Computed values

Compound; Symmetry; Case; experiment; Theory; Remark; Result
NbW3Mo2; Imma; -; -; MS0; doubtful: it includes the strain energy of another functional's geometry; ΔHf -0.1 eV per atom
rhombohedral AgPtPdIrO6; #146; -; -; DFT-PBEsol; -; K0 181 GPa
tetragonal ZnSr4; #139; -; -; DFT-r2SCAN; -; "single-crystal elastic constant C33 29.23 GPa; single-crystal elastic constant C44 10.21 GPa; Poisson's ratio (Voigt–Reuss–Hill average) 0.236; speed of sound (longitudinal, polycrystalline) 3.090 km s⁻¹; transverse acoustic velocity vT in polycrystalline form 1.816 km s⁻¹; Debye temperature ΘD from the average sound velocity 168.9 K"
vanadium dioxide(R); -; (101) slab, 9.5 Å thick film; -; DFT-HSE06; doubtful: the cells may be in different spin or electronic states, so their differences needn't come from the stated change; E_vac − E_CBM 5.0 eV
orthorhombic BiAg14Au; #38; neutral missing silver atom (site 1 of 7), simulation box of 32 atoms; -; r2SCAN+SOC; -; near-Fermi-level density of states (DOS, window half-width ≈ 0.4 eV) 0.287 states/eV per atom
trigonal GaAgP2Se6; #163; cadmium at the gallium position, 1 out of 4; -; DFT (LDA); doubtful: it includes the strain energy of another functional's geometry; energy of substitution 0.4 eV
Sn3AsTe2; -; (110)-oriented film, ca. 12 Å thick, in the ordered crystal's own setting, outermost Sn sites occupied by Ti; -; HSE12s; -; largest local magnetic moment (spin contribution) 1.584 μ_B
rhombohedral Ta3HfSb4; #146; -; -; DFT-PBEsol; -; "near-Fermi-level density of states (DOS, window half-width ≈ 0.4 eV) 0.616 states/eV per atom; Hill shear modulus 70.99 GPa; modulus of elasticity (Hill average) 183.9 GPa; maximum zone-centre vibrational frequency of the computational cell 211.9 cm-1; excess enthalpy over a mechanical mixture of P213 HfSb and P213 TaSb 2.308 meV per atom; Poisson's ratio (Voigt–Reuss–Hill average) 0.295"
hexagonal GaCuTi4N2 (11-20) surface; #187; 4.4 Å thick film; -; DFT (LDA); doubtful: it includes the strain energy of another functional's geometry; surface energy 2.4 J m⁻²
hexagonal Hf2Ge; #189; zirconium at the hafnium position (11-fold site), 1 out of 18; -; DFT-r2SCAN; -; near-Fermi-level density of states (DOS, window half-width ≈ 0.4 eV) 0.462 states/eV per atom
trigonal Cd3S2Te (11-20) surface; #156; 4.3 Å thick film; -; DFT-HSE06; -; "avg. NN distance rNN 2.514 Å; film thickness (nucleus to nucleus) 3.162 Å; shortest interatomic contact 2.459 Å"
triclinic Zr3Y4O12; #2; hydrogen at the oxygen position (site 1 of 6), 1 out of 24; -; DFT-r2SCAN; -; energy of substitution 5.9 eV
Sb6Se2Te7; Cm; sheet, 1 layer; -; HSEsol; -; computed direct gap Eg,dir 1.177 eV
orthorhombic InCaClBr2; #63; -; -; HISS; -; computed band gap Eg 4.3 eV
tetragonal AuCs5Br4 (001) surface; #139; 18.0 Å thick film; -; AM05; -; E_vac − E_CBM 1.5 eV
tetragonal cadmium diarsenide; #98; -; band gap = 0.99 eV (300 K, optical absorption); DD-PBE0; -; "computed largest energy gap near the Fermi level 0.707 eV; computed HOMO-LUMO energy gap ΔEHL 0.707 eV"